DFT results

Crystal; Symmetry; Case; Method; Remark; Result; measured
NiPtSi; #119; -; PBEsol; doubtful; c 5.473 Å; -
rock salt PbTe; #225; at 6 gigapascals; PBEsol; -; "length of lattice vector a 6.222 Å; density ρ 9.232 g/cc; mean nearest-neighbour (NN) spacing 3.111 Å; minimum distance from Pb to its nearest neighbors 3.111 Å; first-shell Pb bond distance (max.) 3.111 Å; (V − V0)/V0 -9.970 %"; "PbTe (cubic, Fm-3m) at ambient pressure: density = 8242 kg/m³, or 8.242 g/cm³ (300 K); PbTe (rock salt, Fm-3m) at ambient pressure: a = 6.462 Å (300 K, synchrotron powder XRD)"
cubic SeZn; -; -; MACE-MPA-0+D3(BJ) (machine-learned potential); -; V/N 22.8 Å3/atom; volume = 22.76 Å³/atom (diffraction)
HfTi2VSi4; Pmm2; at 2 GPa; r2SCAN; -; V/N 14.9 Å3/atom; -
MnGa; P4/mmm; on the lattice of TiGa; PW91; -; net magnetic moment μ 1.43 μB/atom; -
CuInO₂; #156; +2% strain applied along the [0001] axis; PBEsol; -; mean transverse strain ε_trans -0.527 %; -
Al₂O₃; #148; -; MACE-MPA-0+D3(BJ) (machine-learned potential); -; V/N 9.0 Å3/atom; Al2O3 (R-3c): volume = 8.47 Å³/atom (diffraction)
Se₅Te₃W₄; #156; (0001) in-plane biaxial strain of +1.5%; PET-MAD-S 1.6+D3(BJ) (machine-learned potential); -; "total energy per atom referenced to zero strain 5.403 meV/atom; half-trace of the in-plane stress tensor (compression negative) 2.512 GPa"; -
H₆Mg₂Os; #225; (111) in-plane biaxial strain of +2%; SevenNet-0 (machine-learned potential); -; lowest zone-center optical phonon frequency (negative if imaginary) 109.2 cm⁻¹; -
A-type O₃Y₂; -; -; PW91; without LO-TO splitting; top zone-centre optical mode 496 cm⁻¹; O3Y2 (Ia-3): highest zone-centre phonon = 592 cm⁻¹ (powder, Raman)
HfZrCl8; P2; -; optB88-vdW; doubtful; directionally averaged hole effective mass (harmonic mean) 1.797 m₀; -
MnNa₂O₄Zn; #187; -; PBE; -; density of states within about 0.2 eV of the Fermi energy 0.530 states/eV per atom; -